Simulation summary

PW91 run on osmium diselenide [Pa-3], (001) face, 5.9 Å film finished: electron affinity χ = 4.55 eV
GGA-PBEsol run on FeIr3 [Pm-3m], (111) face, 8.7 Å film (remark: doubtful) finished: E_vac − E_F = 5.53 eV
DFT-LDA run on Al3P2As [Pmn21], (100) surface, 9.9 Å film finished: electron affinity χ = 4.79 eV
PET-OMAD-S+D3(BJ) (machine-learned potential) run on NbAs [I41md], (110) surface, 8.5 Å film finished: surface formation energy = 2.82 J/m^2
GGA-PBE run on ZrSnN2Cl2 [C2/m], two-dimensional structure, 2 layers finished: valence band maximum below the vacuum level = 7.03 eV
r²SCAN run on ordered Si0.75Ge0.25O2 [P1] finished: cell length a = 4.952 Å, b-axis lattice constant = 7.084 Å, unit-cell parameter c = 7.190 Å
GGA-PBEsol run on Ga3Al2AsSb4 [Cm], neutral point defect Sb_{Ga} (site 3 of 3), 30-atom cell finished: near-Fermi-level density of states (DOS, window half-width ≈ 0.4 eV) = 0.169 states/eV per atom
r²SCAN run on cinnabar mercury(II) telluride finished: computed largest eigenvalue gap in the neighborhood of the Fermi level = 1.024 eV, computed energy separation between the highest filled and lowest empty states = 1.024 eV [measured: HgTe (F-43m): band gap 0 eV (a semimetal, at an unstated temperature)]
PW91 run on Sc2AlN3 [Cmc21], (100) face, 5.3 Å film finished: electron affinity χ = 2.08 eV
GFN1-xTB (tight binding) run on SnSi4C3Ge2 [P3m1], neutral point defect Sn_{Si} (site 3 of 4), 30-atom cell finished: near-Fermi-level density of states (DOS, window half-width ≈ 0.4 eV) = 0.152 states/eV per atom
GGA-PBEsol run on cubic perovskite SrTaO3 [Pm-3m], neutral Sr-on-Ta antisite, 40-atom cell (remark: doubtful) finished: near-Fermi-level density of states (DOS, window half-width ≈ 0.4 eV) = 0.217 states/eV per atom
GGA-PBEsol run on B2 ScCu [Pm-3m] finished: cell length a = 3.209 Å, crystallographic density D_x = 5.451 g/cm^3, mean nearest-neighbor separation = 2.779 Å, mean Sc–neighbor distance (8 nearest neighbors) = 2.779 Å [measured: a = 3.257 Å (experimental lattice constant quoted from earlier work)]
GFN1-xTB (tight binding) run on InAl2As2P [P3m1] finished: volume = 23.0 Å³ per atom
PBE0@PBE run on ordered Ga0.8Al0.2As [Cm], (010) face, 4.1 Å film finished: computed minimum direct energy gap = 3.107 eV [measured: Ga0.8Al0.2As (alloy, F-43m): band gap 1.7 eV (film, host layers of quantum well solar cell)]
WC run on Y2InN3 [Immm], neutral point defect V_{In}, 30-atom cell (remark: doubtful: the moment doesn't fit the electron count, so bands are partly filled on this k-mesh) finished: net spin magnetisation per cell = 2.809 μB, largest on-site spin moment = 0.285 μB
GGA-PBE run on sphalerite-type cadmium(II) telluride, (110) face, 11.7 Å film finished: electron affinity χ = 4.02 eV [measured: CdTe (F-43m): electron affinity 4.28 eV (p-type)]
GGA-PBEsol run on ordered Cd0.8Zn0.2Se [Cm] finished: direction-averaged hole mass m_h (harmonic mean) = 0.174 m0
GGA-PBE run on palladium diselenide [Pa-3], (100) face, 6.2 Å film finished: surface formation energy = 0.18 J/m^2
GGA-PBE run on HfGeSi4N8 [Pm] finished: mean Ge–neighbor distance (4 nearest neighbors) = 1.859 Å, mean Hf–neighbor distance (4 nearest neighbors) = 1.989 Å
r2SCAN+rVV10 run on Ge2Sb2Se5 [P-3m1] finished: average electron effective mass = 0.16 m0
GGA-PBEsol run on LiCaH3 [Pm-3m] (remark: doubtful) finished: static dielectric constant ε_0 = 22.2
GGA-PBE run on ordered In0.6Al0.4P [R3m], (11-20) face, 6.1 Å film finished: electron affinity χ = 4.72 eV
MACE-MPA-0 (machine-learned potential) run on Mg2GeSiN4 [Pc], neutral point defect Ge_{Mg} (site 2 of 2), 32-atom cell, from the pure elements finished: E_form = 3.49 eV
GGA-PBEsol run on MgZnSi2O6 [C2/c] finished: bulk elastic modulus = 94 GPa
PET-OMat-S (machine-learned potential) run on SnGe4STe4 [Cm] finished: bulk elastic modulus = 30 GPa
GGA-PBEsol run on MoCoSi [F-43m], (110) surface, 3.9 Å film (remark: doubtful) finished: spin polarisation near the Fermi level = -7.10 %
DFT-LDA run on Bi2O2Se [I4/mmm], (101) surface, 11.2 Å film (remark: doubtful: it includes the strain energy of another functional's geometry) finished: surface formation energy = 0.62 J/m^2
r²SCAN run on Mg2TiGeO6 [R3] finished: average electron effective mass = 1.59 m0
GGA-PBE run on Ru3Ni [Cmc21], (110) face, 13.5 Å film finished: surface formation energy = 2.98 J/m^2
SevenNet-l3i5 (machine-learned potential) run on Ca3Au [Pnma], (010) surface, 14.6 Å film finished: surface formation energy = 0.26 J/m^2
HSE06@PBE run on platinum disulphide, neutral point defect S_{Pt} in a sheet, 36-atom cell finished: valence band maximum below the vacuum level = 6.03 eV
GGA-PBEsol run on InAlAsSb [R3m], neutral point defect Sb_{Al}, 28-atom cell finished: near-Fermi-level density of states (DOS, window half-width ≈ 0.4 eV) = 0.425 states/eV per atom